Computed values

| formula | space group | system | method | result | lab value |
|---|---|---|---|---|---|
| Sn₂Ge₅ | Cm, #8 | - | r2SCAN | a 7.286 angstrom; cell parameter along the b axis 12.62 angstrom; c 24.16 angstrom | - |
| Y₄SnSbSe₂ | P2/m, #10 | - | r2SCAN | a 7.342 angstrom; cell parameter along the b axis 4.258 angstrom; c 7.379 angstrom; theoretical density 5.758 g/cm³; average nearest-neighbour interatomic distance 2.990 angstrom; interaxial angle β in the conventional cell 109.5 degrees | - |
| Ba2BiTaO6 | C2/m | Rb substituting for Ba, 1 in 8 | r2SCAN | a 10.47 angstrom; cell parameter along the b axis 6.046 angstrom; c 6.092 angstrom; mean distance between the dopant and its 5 nearest neighbours 3.028 angstrom; ΔV/V (per-atom volumes) -0.447 % | - |
| V₂WSi₂ | - | film with its surfaces parallel to the (100) planes, ca. 10 Å thick, in the ordered crystal's own setting | PBEsol | a 3.191 angstrom; cell parameter along the b axis 6.436 angstrom; average nearest-neighbour interatomic distance 2.426 angstrom; thickness d from the bottommost to the topmost atom 8.375 angstrom | - |
| Nb2W2S5Se3 | Pm | P substituting for S (site 2 of 5), 1 in 10 | r2SCAN+D3(BJ) | a 5.744 angstrom; cell parameter along the b axis 3.312 angstrom; c 12.44 angstrom; mean distance between the dopant and its 3 nearest neighbours 2.408 angstrom; ΔV/V (per-atom volumes) 0.276 % | - |
| Hf₂ZrTaS₈ | Cm, #8 | Se_S (site 6 of 8), 1 in every 16 substituted | r2SCAN+D3(BJ) | a 24.38 angstrom; cell parameter along the b axis 3.569 angstrom; c 6.202 angstrom; mean distance between the dopant and its 3 nearest neighbours 2.644 angstrom; ΔV/V (per-atom volumes) 0.874 % | - |
| chalcopyrite cadmium silicon arsenide | - | Nb_Si, 1 in every 8 substituted | PBEsol | a 5.885 angstrom; c 11.11 angstrom; mean distance between the dopant and its 4 nearest neighbours 2.477 angstrom; ΔV/V (per-atom volumes) 1.253 % | - |
| Mg14YMn | P-6m2 | Li substituting for Mg (next to 12 Mg), 1 in 42 | PBEsol | a 6.394 angstrom; c 10.14 angstrom; mean distance between the dopant and its 12 nearest neighbours 3.156 angstrom; ΔV/V (per-atom volumes) -0.302 % | - |
| LaPd₄Sn₆ | I4̄2m, #121 | - | r2SCAN | a 7.049 angstrom; c 10.06 angstrom; theoretical density 8.485 g/cm³; average nearest-neighbour interatomic distance 2.705 angstrom; minimum distance between any two atoms 2.591 angstrom | - |
| GeSbTe₃ | Cm, #8 | - | rev-vdW-DF2 | a 7.160 angstrom; cell parameter along the b axis 4.138 angstrom; c 10.42 angstrom; theoretical density 6.382 g/cm³; average nearest-neighbour interatomic distance 2.962 angstrom; average distance from Ge to its 6 nearest neighbors 2.982 angstrom | - |
| BaVO₃Cl | Pnma, #62 | S_Cl, 1 in every 8 substituted | HSE06 | a 10.57 angstrom; cell parameter along the b axis 5.254 angstrom; c 7.455 angstrom; mean distance between the dopant and its 6 nearest neighbours 3.097 angstrom; ΔV/V (per-atom volumes) 0.315 % | - |
| Cu₂C₃S₃ | P1̄, #2 | - | PBEsol | a 3.808 angstrom; cell parameter along the b axis 8.235 angstrom; c 8.284 angstrom | - |
| RbSb2 | C2/m | - | PBEsol | a 13.87 angstrom; cell parameter along the b axis 4.170 angstrom; c 8.476 angstrom; theoretical density 4.600 g/cm³; average nearest-neighbour interatomic distance 3.150 angstrom; interaxial angle β in the conventional cell 104.3 degrees | a = 14.03, b = 4.14, c = 8.557 Å (single crystal, single-crystal X-ray diffraction, on the paper's own axes) |
| D03 Fe₃Ga | - | Os_Fe (next to 8 Fe), 1 in every 24 substituted | r2SCAN | a 5.817 angstrom; mean distance between the dopant and its 8 nearest neighbours 2.571 angstrom; ΔV/V (per-atom volumes) 1.165 % | - |
| Ba₂Sr₂Ca₃ | R3̄m, #166 | Hf_Ca (next to 3 Ba, 1 Ca and 4 Sr), 1 in every 12 substituted | r2SCAN | a 6.597 angstrom; c 28.18 angstrom; mean distance between the dopant and its 8 nearest neighbours 3.749 angstrom; ΔV/V (per-atom volumes) -3.429 % | - |
| α-NbPd₃ | - | Ru_Pd (site 2 of 2), 1 in every 27 substituted | r2SCAN | a 3.919 angstrom; c 7.950 angstrom; mean distance between the dopant and its 12 nearest neighbours 2.765 angstrom; ΔV/V (per-atom volumes) -0.042 % | - |
| iron(II) molybdate | F4̄3m, #216 | substitutional vanadium on the Mo site, 1 in every 4 substituted | r2SCAN | a 8.406 angstrom; mean distance between the dopant and its 4 nearest neighbours 1.711 angstrom; ΔV/V (per-atom volumes) -2.563 % | - |
| ScTeSe | Cmcm, #63 | - | r2SCAN | a 4.035 angstrom; cell parameter along the b axis 14.69 angstrom; c 5.487 angstrom | - |
| 2H-niobium disulfide | - | Se_S, 1 in every 16 substituted | r2SCAN+D3(BJ) | a 3.345 angstrom; c 11.96 angstrom; mean distance between the dopant and its 3 nearest neighbours 2.617 angstrom; ΔV/V (per-atom volumes) 0.856 % | - |
| Ba3In2O6 | I4/mmm | Cs substituting for Ba (22-fold site), 1 in 9 | r2SCAN | a 4.187 angstrom; c 22.07 angstrom; avg. dopant–NN distance 2.720 angstrom; ΔV/V (per-atom volumes) 1.212 % | - |
| PtNi₂Cu₃ | Pm, #6 | - | r2SCAN | a 2.605 angstrom; cell parameter along the b axis 4.193 angstrom; c 6.665 angstrom; theoretical density 11.70 g/cm³; average nearest-neighbour interatomic distance 2.480 angstrom; average distance from Ni to its 12 nearest neighbors 2.548 angstrom | - |
| Ni₅Si | P6̄2m, #189 | - | PBEsol | a 4.239 angstrom; c 3.988 angstrom | - |
| Hf₂Nb₂CN₂ | Imm2, #44 | Ta_Nb (5-fold site), doped with 10% tantalum | r2SCAN | a 4.476 angstrom; cell parameter along the b axis 4.481 angstrom; c 8.963 angstrom; mean distance between the dopant and its 5 nearest neighbours 2.202 angstrom; ΔV/V (per-atom volumes) -0.080 % | - |
| Ba2Zn2PAsO | Cm | Cu substituting for Zn (site 2 of 2), 1 in 8 | r2SCAN | a 12.29 angstrom; cell parameter along the b axis 3.993 angstrom; c 7.459 angstrom; avg. dopant–NN distance 2.296 angstrom; ΔV/V (per-atom volumes) 0.195 % | - |
| TlSe-type InGaTe₂ | - | Pd_In, doped with 12.5% palladium | r2SCAN | a 8.396 angstrom; c 6.765 angstrom; mean distance between the dopant and its 10 nearest neighbours 3.366 angstrom; ΔV/V (per-atom volumes) -3.616 % | - |
| In₂AlAsSb₂ | P1, #1 | - | r2SCAN | a 4.441 angstrom; cell parameter along the b axis 6.276 angstrom; c 7.654 angstrom; theoretical density 5.163 g/cm³; average nearest-neighbour interatomic distance 2.601 angstrom; average distance from In to its 4 nearest neighbors 2.765 angstrom | - |
| CoPtNi₂Al₂ | P4mm, #99 | Zn_Co, 1 in every 4 substituted | r2SCAN | a 2.866 angstrom; c 8.997 angstrom; ΔV/V (per-atom volumes) 1.085 % | - |
| Mg₈YAg₄ | C2/m, #12 | - | r2SCAN | a 11.22 angstrom; cell parameter along the b axis 9.744 angstrom; c 5.633 angstrom | - |
| Ti₅In₂Bi | I4/mmm, #139 | - | r2SCAN | a 4.209 angstrom; c 16.94 angstrom | - |
| two-layer pseudowollastonite (calcium metasilicate) | - | Y_Ca (site 2 of 2), 1 in every 6 substituted | r2SCAN | a 11.82 angstrom; cell parameter along the b axis 6.844 angstrom; c 10.52 angstrom; mean distance between the dopant and its 8 nearest neighbours 2.429 angstrom; ΔV/V (per-atom volumes) 0.252 % | - |
| TaAgS₂ | P6₃/mmc, #194 | - | r2SCAN | a 3.322 angstrom; c 15.81 angstrom; theoretical density 7.756 g/cm³; average nearest-neighbour interatomic distance 2.419 angstrom; minimum distance between any two atoms 2.403 angstrom | - |
| FeCo₂ | R3m, #160 | - | PBEsol | a 4.562 angstrom; c 11.04 angstrom | - |